Calculated properties

2H-InAs, (0001) biaxial strain, ε = +1.5% | PET-OMAD-S (machine-learned potential) (remark: without LO-TO splitting) | highest-frequency Γ mode without LO–TO splitting 202 cm-1; vs lab value: InAs (P63mc): highest zone-centre phonon = 217.2 cm⁻¹ (nanostructure, 78 K, Raman scattering)
VNbO₄ (Cmmm) | PBEsol | ΔH_f -2.54 eV/atom
Cu2MnGaSe4 (I-4), -1.6% biaxial strain in the (001) plane | PET-OMat-S (machine-learned potential) | average volume per atom 22.2 Å^3/atom
Zr₂FeBiTe₂ (P4̄m2), (001) biaxial strain, ε = +3% | LDA | N(E) within ~0.2 eV of E_F 0.871 states/eV per atom | spin polarisation near the Fermi level -30.28 % | maximum spin magnetic moment on a single atom 2.269 Bohr magnetons